* Ti2CN [P4/mmm]: DFT (PBE) lattice parameter a 3.035 Å, c 4.291 Å, ρ 5.116 g/cc, avg. NN distance r_NN 2.145 Å, closest atom–atom distance 2.145 Å
* monoclinic zirconia [P2_1/c]: DFT (PBE) lattice parameter a 5.192 Å, cell length b 5.245 Å, c 5.380 Å, angle between the a and c axes of the conventional cell 99.66 degrees; vs observed: a = 5.145, b = 5.208 Å (monoclinic (baddeleyite), on the paper's own axes)
* CaLaCd2 [Fm-3m]: DFT (PBEsol) lattice parameter a 7.635 Å, ρ 6.027 g/cc, avg. NN distance r_NN 3.306 Å, closest atom–atom distance 3.306 Å
* potassium iron(II) fluoride (KFeF3) [I4/mcm]: DFT (PBEsol) lattice parameter a 5.776 Å, c 8.168 Å
* hcp ruthenium, point defect Au_Ru, 4.17% Au: DFT (PBEsol) lattice parameter a 2.699 Å, c 4.266 Å, mean dopant–neighbour distance over the 12 closest atoms 2.708 Å, change in cell volume per atom 0.975 %
* MoNbN2 [P-6m2]: DFT (PBE) lattice parameter a 2.958 Å, c 5.505 Å
* Li2SrNb2O7 [Cmcm], F substituting for O (site 1 of 4), 1 in 14: DFT (PBEsol) lattice parameter a 17.76 Å, cell length b 5.640 Å, c 5.620 Å, mean dopant–neighbour distance over the 3 closest atoms 2.143 Å, change in cell volume per atom 0.754 %
* Cs2PbSnCl6 [P4/m]: DFT (PBEsol) lattice parameter a 7.740 Å, c 5.632 Å, ρ 3.959 g/cc, avg. NN distance r_NN 2.937 Å, average bond length from Cs to its 8 closest atoms 3.698 Å
* ordered Al0.25Ga0.75N [P3m1]: DFT (PBEsol) lattice parameter a 3.164 Å, c 10.28 Å, ρ 5.444 g/cc, avg. NN distance r_NN 1.924 Å, average bond length from Al to its 4 closest atoms 1.910 Å
* copper gallium sulfide (CuGaS2) [P4/mmm]: DFT (PBEsol) lattice parameter a 3.537 Å, c 4.938 Å, ρ 5.305 g/cc, avg. NN distance r_NN 2.469 Å, average bond length from S to its 6 closest atoms 2.490 Å; vs observed: CuGaS2 (chalcopyrite, I-42d): density = 4.35 g/cm³
* Ti3IrSi4 [Pm]: r2SCAN meta-GGA lattice parameter a 4.915 Å, cell length b 3.759 Å, c 6.223 Å
* MgZnO2 [P3m1], N substituting for O (site 4 of 6), 5.56% N: DFT (PBEsol) lattice parameter a 3.263 Å, c 15.46 Å, mean dopant–neighbour distance over the 4 closest atoms 1.965 Å, change in cell volume per atom 0.116 %
* rutile vanadium dioxide: DFT (PBE) lattice parameter a 4.588 Å, c 2.843 Å, ρ 4.603 g/cc, avg. NN distance r_NN 1.925 Å, closest atom–atom distance 1.925 Å; vs observed: a = 4.53, c = 2.869 Å (rutile, high-temperature tetragonal phase), density = 4.65 g/cm³ (C4 (rutile type))
* α-Bi2Pd, point defect Sn_Bi (3-fold site), 12.5% Sn: r2SCAN meta-GGA lattice parameter a 12.77 Å, cell length b 4.304 Å, c 5.681 Å, mean dopant–neighbour distance over the 3 closest atoms 2.808 Å, change in cell volume per atom -1.567 %
* WMoN2 [P63/mmc], Ti substituting for Mo, 1 in 8: DFT (PBE) lattice parameter a 2.863 Å, c 11.45 Å, mean dopant–neighbour distance over the 6 closest atoms 2.216 Å, change in cell volume per atom -0.275 %
* MoRu2Al [Fm-3m], W substituting for Mo, 1 in 8: DFT (PBEsol) lattice parameter a 6.058 Å, mean dopant–neighbour distance over the 8 closest atoms 2.612 Å, change in cell volume per atom 0.111 %